Al2 Ba1 O5 Pd1 (I2$_1$2$_1$2$_1$) was studied in r²SCAN, where its calculated band gap equals 0.23 eV.
Ag2 Cl5 Mn1 (P1) was studied in HSE, where its calculated band gap equals 1.79 eV.
Within r²SCAN+rVV10, Bi2 Se6 Te1 (P2$_1$) (remark: without spin-orbit coupling) is found to have a calculated band gap of 0.48 eV.
Within DD-RSH-CAM, boron thiophosphate (P$\bar{4}$2c) is found to have a calculated band gap of 4.19 eV. In experiments on BPS4 (alloy, Ibam), the band gap is 3.3 eV (UV-vis-NIR spectroscopy).
Within r²SCAN, K3 Sb2 Tm1 (Ibam) (remark: 4f levels left out) is found to have a calculated band gap of 1.53 eV.
Within r²SCAN, Co1 Fe1 Ir2 (P4mm) is found to have a calculated band gap of 0.00 eV.
perovskite barium zirconium sulfide (Pnma) was studied in G0W0 with spin-orbit coupling, where its calculated band gap equals 2.04 eV. Measurements on it find a band gap of 1.85 eV (distorted perovskite, ceramic, optical measurement).
Within HSEsol, Hg1 Li4 S3 (P$\bar{4}$m2) is found to have a calculated band gap of 2.20 eV.
Within r²SCAN+rVV10, Co1 Ru1 Te6 W1 (P$\bar{1}$) is found to have a calculated band gap of 0.00 eV.
Within HSE, As1 Li5 O1 (Pnma) is found to have a calculated band gap of 2.33 eV.
Within r²SCAN+rVV10, Al2 Ge1 Sn2 Te8 Zn7 (P$\bar{4}$m2) is found to have a calculated band gap of 0.20 eV.
B2 Ta1 Zr4 (P6$_3$/mmc) was studied in r²SCAN, where its calculated band gap equals 0.00 eV.